Calculated properties

We ran GGA-PBEsol on PbGe4Se3Te2 [R3m] and found that its density is 6.642 g/cm³, its mean distance to the nearest neighbour is 2.805 Å, its lattice constant a is 4.087 Å, its lattice constant c is 51.32 Å and its mean distance from the Pb site to its 3 nearest neighbours is 2.909 Å.
We ran PET-OMat-S (machine-learned potential) on CuCoNi2 [R-3m] (remark: without LO-TO splitting) and found that its top optical phonon is 289 cm⁻¹.
We ran GGA-PBE on CsKPdBr4 [Pmmm] and found that its longest distance from K to its first shell of neighbours is 3.519 Å.
We ran GGA-PBEsol on rock-salt PbSe and found that its volume is 28.3 Å³ per atom. When it is measured, the volume is 28.67 Å³/atom (298 K, diffraction).
When ordered Na0.5Li0.5Cl0.5Br0.5 [R3m] is calculated with PET-MAD-S 1.6 (machine-learned potential), the shear modulus (Hill average) is 15.40 GPa, the Young's modulus (Hill average) is 38.95 GPa, the elastic constant C11 is 45.08 GPa, the elastic constant C12 is 18.88 GPa, the elastic constant C13 is 17.19 GPa and the elastic constant C33 is 51.91 GPa.
When Sn2SiGeO8 [Pmmm] (+1% biaxial strain in the (001) plane) is calculated with GGA-PBEsol, the longest distance from Sn to its first shell of neighbours is 2.074 Å and the strain normal to the (001) plane is -0.367 %.
We ran GGA-PBE on fcc Fe [Fm-3m] (remark: not the ground state; doubtful) and found that its density of states within about 0.2 eV of the Fermi level is 1.569 states/eV per atom.
We ran GGA-PBEsol on Hg2Sn [Fm-3m] (remark: without LO-TO splitting) and found that its top optical phonon is 90 cm⁻¹.